First-principles data

We ran MACE-MPA-0 (machine-learned potential) on Sc₄PAsBi₂ (P2/m, no. 10) and found that its bulk elastic modulus is 76 GPa.
When intermetallic ReCu₄In (F4̄3m, no. 216) is calculated with r²SCAN, the polycrystalline longitudinal elastic wave velocity v_l is 4.699 km s⁻¹, the v_t (polycrystal) is 2.222 km s⁻¹ and the Debye characteristic temperature from elastic data is 314.5 K.
When Si3GeC6 (Cm) (-0.75% biaxial strain in the (100) plane) is calculated with HSE06, the wavenumber of the lowest-lying optical phonon at the Brillouin zone centre (negative if imaginary) is 173.1 cm^-1.
When indium aluminum nitride (InAl₄N₅) (I4̄, no. 82) is calculated with PBEsol, the long-wavelength refractive index n_∞ averaged over polarisation directions is 2.276 and the n_e − n_o is 0.004. In the lab, Al0.8In0.2N (alloy, P63mc) shows a size of the birefringence of 0.068 (film, at 413 nm, optically positive, spectroscopic ellipsometry).